DFT results

SrTiO3 (R3m); DFT (PBEsol); computed E_gap 1.90 eV; vs experimental value: SrTiO3 (perovskite, Pm-3m): band gap = 3.25 eV (indirect)
tantalum niobium arsenide (Ta2Nb3As5) (C2/m); DFT (PBEsol); computed E_gap 0.00 eV
lutetium cadmium sulfide (Lu2CdS4) (Fd-3m); DFT (PBEsol) (remark: doubtful); computed E_gap 1.06 eV; vs experimental value: band gap = 2.5 eV (powder, 300 K, optical)
TiSiC2 (P3m1), -3% uniaxial strain along [0001], other dimensions held; DFT (PBEsol); computed E_gap 1.15 eV
HgCdSSe (P3m1); DFT (PBEsol); computed E_gap 0.00 eV
SnZrS2Se2 (Pm); HSE06 hybrid DFT; computed E_gap 0.00 eV
potassium zirconium oxide (K2ZrO3) (Pnma); DFT (PBEsol); computed E_gap 3.77 eV
TiMoSe4, sheet, on the lattice of WMoSe4; DFT (PBE); computed E_gap 0.00 eV
KCsGe2Br6 (Pm), under uniaxial strain of -1% in the [100] direction; r2SCAN meta-GGA; computed E_gap 3.46 eV
SiCO4 (Cmmm), pressure: 3 GPa; HSE06@PBE; computed E_gap 4.32 eV
SrBaNBr (R3m), uniaxially strained by +2.4% along [0001], zero transverse strain; HSE06@PBE; computed E_gap 2.68 eV
indium gallium aluminum nitride (InGaAl2N4) (P-6m2), pressure: 6 GPa; DFT-LDA; computed E_gap 1.45 eV